{"formula": "cubic LaTiO3", "sg": "Pm-3m", "case": "at 4 GPa", "xc": "DFT-PBEsol", "V/N [Å^3/atom]": 11.7, "lab value": "LaTiO3 (Pm-3m) at ambient pressure: volume = 12.05 Å³/atom (diffraction)"}
{"formula": "C2H6Zn", "sg": "P2_1/c", "case": "pressure: 4 GPa", "xc": "rVV10", "calculated bandgap [eV]": 3.91}
{"formula": "Ca2HfS2Se2", "sg": "I4/mmm", "xc": "DFT (r2SCAN)", "ΔE_f [eV/atom]": -1.89}
{"formula": "NbMo2O6", "sg": "P4_2/mnm", "case": "(100)-plane biaxial strain: +3%", "xc": "DFT (r2SCAN)", "V/N [Å^3/atom]": 11.6}
{"formula": "KMg2BO3F2", "sg": "R32", "xc": "DFT-PBEsol", "ρ [g/cc]": 2.069, "nearest-neighbor distance averaged over all atoms [Å]": 1.762, "unit-cell parameter a [Å]": 4.889, "cell parameter along the c axis [Å]": 21.45, "mean distance d_avg of the 4 nearest atoms from the Mg site [Å]": 1.920}
{"formula": "In6GaAlN8", "sg": "P3m1", "case": "(0001)-plane biaxial strain: +2.4%", "xc": "DFT (r2SCAN)", "ε_zz (z normal to the (0001) plane) [%]": -1.710}
{"formula": "Sc3VCo4", "sg": "P4/mmm", "xc": "SevenNet-0 (machine-learned potential)", "ΔE_f [eV/atom]": -0.34}
{"formula": "Ta2Ru4CoNi", "sg": "P4/mmm", "case": "-1% [001] uniaxial strain", "xc": "CHGNet 0.3.0 (machine-learned potential)", "remark": "doubtful: it relaxed to a cell whose proportions differ from the given one's by over 8%", "E(ε) − E(0) [meV atom⁻¹]": 0.156, "σ (uniaxial, tension positive) [GPa]": -0.365}
{"formula": "KBiSn2O6", "sg": "R3", "case": "keeping the KBiTi2O6 lattice", "xc": "hybrid DFT (HSE06)", "calculated smallest direct gap [eV]": 4.943, "median optical transition energy [eV]": 9.853}
{"formula": "Ba4Sr3MgSi4", "sg": "Pm", "xc": "evGW0@r2SCAN", "calculated bandgap [eV]": 0.30}
{"formula": "Hf3Ga2", "sg": "P4/mbm", "xc": "r2SCAN+SOC", "remark": "doubtful: it includes the strain energy of another functional's geometry", "ΔE_f [eV/atom]": -0.52}
{"formula": "PuRu2", "sg": "P6_3/mmc", "xc": "DFT (r2SCAN)", "remark": "doubtful", "ΔE_f [eV/atom]": -0.26}
{"formula": "wurtzite-stannite copper zinc germanium sulfide", "case": "+1.6% strain along [010], no Poisson relaxation", "xc": "DFT-PBEsol", "average electron effective mass [mₑ]": 0.12}
{"formula": "Mg2GdAg", "sg": "I4/mmm", "case": "pressure: 1.5 GPa", "xc": "PBEsol+U+SOC", "electronic density of states near the Fermi level (within about 0.4 eV) [states/eV per atom]": 0.453, "largest on-site spin moment [μB]": 7.015, "maximum on-site orbital magnetic moment (absolute value) [μB]": 0.012}
{"formula": "Sr5Ag", "sg": "P4/mmm", "case": "(100)-plane biaxial strain: +1%", "xc": "DFT (r2SCAN)", "electronic density of states near the Fermi level (within about 0.2 eV) [states/eV per atom]": 1.106, "E(ε) − E(0) [meV atom⁻¹]": 1.349, "mean in-plane normal stress in the tension-positive convention [GPa]": 0.352}
{"formula": "Gd3In5O12", "sg": "Ia-3d", "xc": "DFT-PBEsol", "total magnetic moment per atom [μ_B/atom]": 1.05}
{"formula": "C22H14N2", "sg": "P21/c", "case": "at 4 GPa", "xc": "HSE06+D3", "calculated bandgap [eV]": 2.66}
{"formula": "Pd4InGa5", "sg": "Cm", "case": "+6.75% shear deformation between [010] and [100]", "xc": "SCAN", "calculated bandgap [eV]": 0.00}
{"formula": "VMoF6", "sg": "P4/mmm", "case": "P4/mmm atomic arrangement with 67% mixed pairs", "xc": "DFT-PBEsol", "ρ [g/cc]": 3.467, "nearest-neighbor distance averaged over all atoms [Å]": 1.976}
{"formula": "lanthanum antimonide", "sg": "P6_3/mmc", "xc": "DFT (r2SCAN)", "V/N [Å^3/atom]": 36.5, "lab value": "LaSb (Fm-3m): volume = 34.35 Å³/atom (diffraction)"}
{"formula": "Ti4MoRu3", "sg": "P4/mmm", "xc": "PET-OMat-S (machine-learned potential)", "elastic constant C44 [GPa]": 64.68, "Poisson's ratio from the Hill-averaged bulk and shear moduli": 0.320, "longitudinal sound velocity v_l (polycrystalline) [km/s]": 6.103, "aggregate shear-wave velocity V_S [km/s]": 3.140, "Θ_D (elastic) [K]": 425.3}
{"formula": "CsCuBr2I", "sg": "I4/mmm", "xc": "B1WC", "V/N [Å^3/atom]": 32.4}
{"formula": "α-B", "sg": "R-3m", "case": "+2.4% biaxial strain in the (11-20) plane", "xc": "hybrid DFT (HSE06)", "V/N [Å^3/atom]": 7.5, "lab value": "unstrained B (R-3m): volume = 7.32 Å³/atom (diffraction)"}
{"formula": "TiSnPtS6", "sg": "P-31c", "case": "keeping the HfSnPtS6 lattice", "xc": "SCAN+rVV10", "calculated smallest direct gap [eV]": 0.963}
{"formula": "Au4Ga3Bi3", "sg": "P3m1", "case": "(0001)-plane biaxial strain: -0.5%", "xc": "r2SCAN+SOC", "electronic density of states near the Fermi level (within about 0.2 eV) [states/eV per atom]": 0.399}
{"formula": "Li2CuBiS4", "sg": "I-42m", "xc": "hybrid DFT (HSE06)", "average electron effective mass [mₑ]": 0.35}
{"formula": "wurtzite zinc oxide", "case": "+0.75% shear deformation between [11-20] and [1-100]", "xc": "Tersoff (force field)", "E(ε) − E(0) [meV atom⁻¹]": 0.101, "shearing stress (τ) [GPa]": 0.412}
{"formula": "Li3ClI2", "sg": "Imm2", "xc": "MACE-MPA-0 (machine-learned potential)", "V/N [Å^3/atom]": 29.0}
{"formula": "Zr3Pd5", "sg": "P4/mmm", "case": "+2.25% [110] uniaxial strain", "xc": "DFT (r2SCAN)", "calculated bandgap [eV]": 0.00}
{"formula": "W3MoGe2Si6", "sg": "Pm", "case": "+2% [010] uniaxial strain", "xc": "AM05", "calculated bandgap [eV]": 0.00}
{"formula": "BaCoO2", "sg": "P4/nmm", "xc": "hybrid DFT (HSE06)", "remark": "not the ground state", "total magnetic moment per atom [μ_B/atom]": 0.75}
{"formula": "Y2CAt2", "sg": "P-3m1", "xc": "r2SCAN+D3(BJ)", "ρ [g/cc]": 7.149, "nearest-neighbor distance averaged over all atoms [Å]": 2.835, "unit-cell parameter a [Å]": 3.903, "cell parameter along the c axis [Å]": 10.74, "mean distance d_avg of the 3 nearest atoms from the Y site [Å]": 2.600}